DFT results

AsSb5 (Cm), -0.8% biaxial strain in the (001) plane
functional: HSE06+D3(BJ)
remark: doubtful
theoretical lowest direct band-gap energy E_dir: 0.260 eV

Mg4SSe3 (Pmm2, orthorhombic)
functional: r²SCAN+rVV10
theoretical lowest direct band-gap energy E_dir: 3.338 eV

Al3GaBP5 (Cm), +2% uniaxial strain along [001]
functional: TASK
theoretical lowest direct band-gap energy E_dir: 1.823 eV

10H-ZnS (P63mc, hexagonal), +1.5% [11-20]/[1-100] shear strain
functional: GGA-PBEsol
theoretical lowest direct band-gap energy E_dir: 2.058 eV
observed: unstrained ZnS (F-43m): band gap = 3.7 eV (295 K, optical transmission)

BaBi2O6 (P-31m, trigonal)
functional: HISS
theoretical lowest direct band-gap energy E_dir: 3.482 eV
observed: optical gap = 2.6 eV (diffuse reflectance)

LiLuNiPb (F-43m, cubic)
functional: HISS
theoretical lowest direct band-gap energy E_dir: 0.973 eV
directionally averaged hole effective mass (harmonic mean): 0.167 m_0

KC2N2I (C2/m), +2% uniaxial strain along [010]
functional: r²SCAN
theoretical lowest direct band-gap energy E_dir: 5.141 eV

C18H10S4 (P-1)
functional: DD-RSH-CAM
theoretical lowest direct band-gap energy E_dir: 2.191 eV

HfZr2S5Te (P1, triclinic), biaxial ε_∥ = -1%, (001) plane
functional: DFT-LDA
theoretical lowest direct band-gap energy E_dir: 0.968 eV

C14N2H6SeS (P1, triclinic), P = 6 GPa
functional: r²SCAN+D3(BJ)
theoretical lowest direct band-gap energy E_dir: 1.614 eV

Cd2GeSiN4 (I-42m, tetragonal)
functional: GGA-PBEsol
theoretical lowest direct band-gap energy E_dir: 0.678 eV

C4H9PO4S (Pc, monoclinic), +3% [001] uniaxial strain, lateral dimensions fixed
functional: r²SCAN+D3(BJ)
theoretical lowest direct band-gap energy E_dir: 4.489 eV

AgCuIn2S4 (I-42m, tetragonal), +1.12% [001]/[110] shear strain
functional: HSE
theoretical lowest direct band-gap energy E_dir: 1.209 eV
median optical excitation energy: 6.520 eV
energy difference ΔE with respect to the unstrained lattice: 0.228 meV/atom
shearing stress: 0.336 GPa

Cs2NiBrCl5 (I4mm, tetragonal), biaxial ε_∥ = +1.2%, (001) plane
functional: sX-LDA
theoretical lowest direct band-gap energy E_dir: 1.575 eV

AuCl3 (P21/c)
functional: GW (G0W0 from r²SCAN)
theoretical lowest direct band-gap energy E_dir: 3.258 eV
median optical excitation energy: 7.799 eV

Pb4Zn4S7Se (P3m1)
functional: r²SCANh
remark: doubtful: the gap is so narrow that the bands may be crossed or inverted
theoretical lowest direct band-gap energy E_dir: 1.044 eV

Ta2O5 (C2/m, monoclinic), +3% [001]/[010] shear strain
functional: HSE
theoretical lowest direct band-gap energy E_dir: 4.861 eV
median optical excitation energy: 9.634 eV
energy difference ΔE with respect to the unstrained lattice: 1.196 meV/atom
shearing stress: 0.704 GPa
observed: unstrained Ta2O5 (Amm2): band gap = 4.0 eV (powder, diffuse reflectance)

M-type LuTaO4, +1% (001) biaxial strain, out-of-plane dimension fixed
functional: HSE
theoretical lowest direct band-gap energy E_dir: 5.881 eV
directionally averaged hole effective mass (harmonic mean): 1.736 m_0
energy difference ΔE with respect to the unstrained lattice: 2.511 meV/atom
mean in-plane stress (negative in compression): 3.523 GPa

C13H12N2O2 (P-1), +0.8% biaxial strain in the (001) plane
functional: HSE06+D3
theoretical lowest direct band-gap energy E_dir: 3.724 eV
directionally averaged hole effective mass (harmonic mean): 4.641 m_0
energy difference ΔE with respect to the unstrained lattice: -0.160 meV/atom
mean in-plane stress (negative in compression): 0.105 GPa

GeO2 (Pa-3, cubic)
functional: revM06
theoretical lowest direct band-gap energy E_dir: 5.428 eV
observed: GeO2 (rutile, P42/mnm): band gap = 4.6 eV

Cd7STe6 (R3m, rhombohedral), biaxial ε_∥ = +1%, (0001) plane
functional: HSE
theoretical lowest direct band-gap energy E_dir: 1.234 eV
energy difference ΔE with respect to the unstrained lattice: 1.303 meV/atom
mean in-plane stress (negative in compression): 0.732 GPa

Al4SnGeTe2 (I-4, tetragonal)
functional: HSE
theoretical lowest direct band-gap energy E_dir: 1.529 eV
directionally averaged hole effective mass (harmonic mean): 0.224 m_0

Sr2MgO2I2 (C2/m), -1% biaxial strain in the (001) plane
functional: GGA-PBEsol
theoretical lowest direct band-gap energy E_dir: 3.399 eV

gamma-GaSe, P = 1.5 GPa
functional: r²SCAN+D3(BJ)
theoretical lowest direct band-gap energy E_dir: 1.403 eV
observed: GaSe (R3m) at ambient pressure: band gap = 2.0 eV